Computed values

When Ru incorporated on the W sublattice in O3W [P-421m] (sublattice concentration 1/8) is calculated with r²SCAN, the lattice constant a is 7.533 Å, the lattice constant c is 3.909 Å, the mean distance from the doped site to its 6 nearest neighbours is 1.900 Å and the change in volume per atom is -0.565 %.

When vacancy-ordered double perovskite I6PdRb2(111) surface (6.4-Å-thick slab) is calculated with r²SCAN, the electron affinity is 5.18 eV.

We ran MS-B86bl on S incorporated on the O sublattice (next to 1 Bi and 2 Ga) in BiGaO4 [Cmmm] (sublattice concentration 1/16) and found that its computed widest gap near the Fermi level is 1.102 eV.

We ran HSE on a slab model of the (010) surface of AlGa2Mg3 (thickness ≈ 7 Å, indexed as {001} in the underlying tetragonal cell, Ag substituted for the outermost Mg) and found that its density of states within about 0.2 eV of the Fermi level is 0.389 states/eV per atom.

We ran HISS on the (110) surface of Rh3Co7 [Amm2] (5.8 Å film) and found that its work function is 4.32 eV.

We ran HSE on the (11-20) surface of CoAg2Cu [R3m] (5.4 Å film) and found that its largest spin moment on one atom is 2.084 μB.

When Cd incorporated on the Nb sublattice (site 1 of 3) in BaNb7O9 [P4/mmm] (sublattice concentration 1/14) is calculated with optB86b-vdW (remark: doubtful), the density of states within about 0.4 eV of the Fermi level is 0.258 states/eV per atom.

When a neutral missing Al atom in ordered In0.875Al0.125 [Fm-3m] (32-site supercell) is calculated with r2SCAN+SOC (remark: doubtful), the density of states within about 0.4 eV of the Fermi level is 0.527 states/eV per atom.

We ran HSE on W incorporated on the Al sublattice (6-fold site) in delta-Al3Pd2 [P-3m1] (2.38% W doping) and found that its density of states within about 0.4 eV of the Fermi level is 0.217 states/eV per atom.

We ran HSE on the (001) surface of wolframite-type GaTaO4 [P2/c] (5.0 Å film) and found that its ionization potential is 8.11 eV.

We ran HSE on C3Hf2V(110) surface [I4/mmm] (9.0-Å-thick slab) and found that its density of states within about 0.2 eV of the Fermi level is 0.217 states/eV per atom.

When the (100) surface of SrCuSF [P4/nmm] (13.6 Å film) is calculated with HISS, the computed band gap is 3.09 eV. Experimentally, bulk SrCuSF (P4/nmm) has a band gap of 3.1 eV.

We ran r²SCAN on AlFeO6Sr2 [P4/mmm] and found that its largest spin moment on one atom is 2.881 μB.

When ordered Ta0.25Nb0.75Mo [Pmmm] is calculated with HSEsol, the density of states within about 0.4 eV of the Fermi level is 0.602 states/eV per atom.

When Al2CIn [P63/mmc] is calculated with r²SCAN, the density of states within about 0.4 eV of the Fermi level is 0.155 states/eV per atom.

We ran r²SCAN on Ba3Ga2Pt7 [C2/m] and found that its lattice constant a is 9.956 Å, its lattice constant b is 5.747 Å, its lattice constant c is 9.180 Å, its density is 13.00 g/cm³, its mean distance to the nearest neighbour is 2.754 Å and its β of the conventional cell is 111.2 °.

When AgCu2In2Ni(11-20) surface [P3m1] (6.6-Å-thick slab) is calculated with optPBE-vdW (remark: doubtful: it includes the strain energy of another functional's geometry), the surface energy is 0.87 J/m².

We ran HSE on Cr3Ta4 [P6/mmm] and found that its volume is 15.2 Å³ per atom.

When Pt incorporated on the Fe sublattice in Be12Fe [I4/mmm] (sublattice concentration 1/4) is calculated with mTASK, the density of states within about 0.4 eV of the Fermi level is 0.145 states/eV per atom.

We ran PET-MAD-S 1.6 (machine-learned potential) on ordered Y2Ga0.5Sc0.5N3 [C2/m] and found that its volume is 13.4 Å³ per atom.

When Hf incorporated on the Zr sublattice (next to 1 B and 5 N) in BN4Zr5 [I4/m] (sublattice concentration 1/15) is calculated with r²SCAN, the substitution energy is 0.01 eV.

When MoTa3(100) surface [P4/nmm] (9.7-Å-thick slab) is calculated with r²SCAN, the density of states within about 0.2 eV of the Fermi level is 1.146 states/eV per atom.

We ran r²SCAN on Se incorporated on the O sublattice in OTi6 [P-31c] (sublattice concentration 1/6) and found that its density of states within about 0.4 eV of the Fermi level is 0.779 states/eV per atom.

We ran BEEF-vdW on CuGaHg2S4 [I-4] and found that its bulk modulus is 55 GPa.